Calculated properties

PBEsol run on W2AlGaB2 (space group C2), Pb substituting for Al, 1 in 5 finished: density of states within about 0.4 eV of the Fermi level = 0.233 states/eV per atom
LDA run on SnSi2C3 (space group Imm2), isolated sheet, 1-layer-thick film finished: density of states within about 0.2 eV of the Fermi level = 0.195 states/eV per atom
r2SCAN run on Cr2GaC MAX phase(10-10) slab (space group P6_3/mmc), thickness t = 9.8 Å finished: computed band gap = 0.0 eV [experiment: bulk Cr2GaC (Cr2AlC type, P63/mmc): band gap = 0 eV (a metal, no gap)]
optB88-vdW run on BiSbTe3 (space group P2/m), isolated sheet, 1-layer-thick film finished: computed band gap = 0.9 eV
SCAN run on CsI3(001) slab (space group Pnma), thickness t = 15.7 Å (remark: doubtful: it includes the strain energy of another functional's geometry) finished: surface energy = 0.1 J/m²
PBE run on Si2CN4(100) slab (space group Aea2), thickness t = 13.8 Å finished: electron affinity = 2.8 eV
LDA run on GeC (space group P-6m2) finished: computed smallest direct gap = 1.349 eV
PBEsol run on orthorhombic SrRuO3(100) slab, thickness t = 11.0 Å finished: surface energy = 1.3 J/m²
PBE run on BiSbSeTe2 (space group P-1), Cl at the Se position, on 1 of 6 sublattice sites finished: lattice constant a = 4.339 Å, lattice constant b = 7.563 Å, lattice constant c = 10.86 Å, mean distance from the doped site to its 3 nearest neighbours = 2.978 Å, change in volume per atom = 0.083 %
optB86b-vdW run on CdI2-type VTe2, isolated sheet, 5 layers thick finished: work function = 4.8 eV [experiment: VTe2 (P-3m1): work function = 4.7 eV (film, 1 layer, (001) face, 300 K, synchrotron photoemission)]
r2SCAN run on willemite-II Si3N4, neutral N interstitial, 28-atom simulation cell finished: net spin moment of the cell = 1 μB, largest spin moment on one atom = 0.249 μB
revTPSS run on MgPb2S2Se (space group C2/m), neutral Pb vacancy, 30-atom cell, from the pure elements (remark: doubtful: it includes the strain energy of another functional's geometry) finished: formation energy = 2.2 eV
TPSS run on InGa2AlO6 (space group R3) (remark: doubtful: it includes the strain energy of another functional's geometry) finished: formation energy = -2.1 eV per atom
r2SCAN+rVV10 run on HgInGaTe4 (space group I-4), Ge at the In position, on 1 of 5 sublattice sites (remark: doubtful: it includes the strain energy of another functional's geometry) finished: substitution energy = 1.5 eV
PBE run on Ta3Ge2Si4 (space group C2) finished: formation energy = -0.4 eV per atom
PBE run on Ge6S3Se2Te (space group P3m1), neutral Te antisite on the S site (site 2 of 3), 36-atom supercell, referenced to the pure elements (remark: doubtful: it includes the strain energy of another functional's geometry) finished: formation energy = 0.8 eV